- TaSi4C5 in P3m1: PET-OMat-S (machine-learned potential) bulk modulus B_0 201 GPa
- cubic Li2TlPb in No. 225: DFT-r2SCAN V/N 21.4 Å3/atom
- orthorhombic GeSi3C4 in No. 25: DFT (LDA) V/N 10.9 Å3/atom
- MgS in P63mc: DFT-PBEsol V/N 22.5 Å3/atom [observed: MgS (Fm-3m): volume = 17.61 Å³/atom (diffraction)]
- orthorhombic MgZnO2 in No. 31, under uniaxial strain of -1.5% in the [001] direction: PBE+D3(BJ) ΔE vs. the undeformed cell 0.937 meV/atom, uniaxial stress σ (positive in tension) -1.647 GPa
- hexagonal SiSn in No. 186, under an applied pressure of 4 GPa: CHGNet 0.3.0 (machine-learned potential) V/N 26.2 Å3/atom
- GaAl2Sb3 in Cm: r²SCAN+rVV10 (remark: doubtful: it includes the strain energy of another functional's geometry) E − E(Imm2 ordering) -0.174 meV/atom
- TiSiO4 in Cmmm: MACE-MPA-0+D3(BJ) (machine-learned potential) ΔE_f -3.03 eV per atom
- Co4InGa in P-6m2: MACE-MPA-0 (machine-learned potential) lowest ω_opt(Γ) (< 0 if imaginary) -108.3 1/cm
- tetragonal HfSnC2O8 in No. 119, under an applied pressure of 1.5 GPa: vdW-DF-cx m_h* (harmonic average over directions) 2.095 m₀
- tetragonal KGeI2Br in No. 123: AM05 bulk modulus B_0 22 GPa
- tetragonal Ca4SbAs in No. 107: DFT-r2SCAN ΔE_f -1.08 eV per atom